Calculated properties

DFT-PBEsol gives IrV8 (I4/mmm, No. 139) a volume of 13.0 Å³/atom. DFT-r2SCAN predicts that Cu2ZnSiS4 (Fmm2) has a volume of 17.9 Å³/atom. Measurements on Cu2ZnSiS4 (Pmn21) find a volume of 18.26 Å³/atom (296 K, diffraction). DFT-PBEsol predicts that Lu2Pd6Sc3Y (Immm, No. 71) has a volume of 18.7 Å³/atom. DFT-r2SCAN predicts that Ag2GeTe3 (Cmc2_1, No. 36) has a volume of 31.3 Å³/atom. rVV10 gives CoO2 (R-3m, No. 166) a volume of 10.1 Å³/atom. In the lab, CoO2 (Cm) shows a volume of 10.12 Å³/atom (diffraction). MACE-MPA-0 (machine-learned potential) gives Au8Fe3MnZn4 (Pm-3m, No. 221) a volume of 15.9 Å³/atom. DFT-PBEsol gives FeIr4Zn (P4/mmm) (remark: not the ground state) a volume of 13.5 Å³/atom. DFT-r2SCAN gives tetragonal perovskite Cl3CsSr a volume of 35.5 Å³/atom. r²SCAN+rVV10 gives O3W (P2_1/m, No. 11) a volume of 12.2 Å³/atom. Experimentally, O3W (P21/c) has a volume of 13.22 Å³/atom (diffraction). DFT-r2SCAN gives GaH6K3 (Fm-3m, No. 225) a volume of 15.3 Å³/atom. DFT (LDA) gives Pb6S2SeTe3 (Pmmm, No. 47) a volume of 28.7 Å³/atom. DFT-r2SCAN gives Bi2GaIn3Sb2 (C2, No. 5) a volume of 35.1 Å³/atom.